Simulation summary

According to LDA, WReS2Se2 (P3m1) (remark: doubtful: it includes the strain energy of another functional's geometry) has a ΔHf of -0.56 eV per atom.
At the PBEsol level, hcp Ag (P63/mmc) shows a V/N of 16.7 Å³ per atom. In experiments on it, the volume is 17.81 Å³/atom (diffraction).
According to PBEsol, intermetallic IrAgGa6 (P-6m2) (P = 2 GPa) has a near-Fermi-level density of states (DOS, window half-width ≈ 0.2 eV) of 0.391 states/eV per atom.
According to LDA, an atomically thin sheet of InS (indium monosulfide) (strained -0.5% along both in-plane axes) has an IP of 5.93 eV.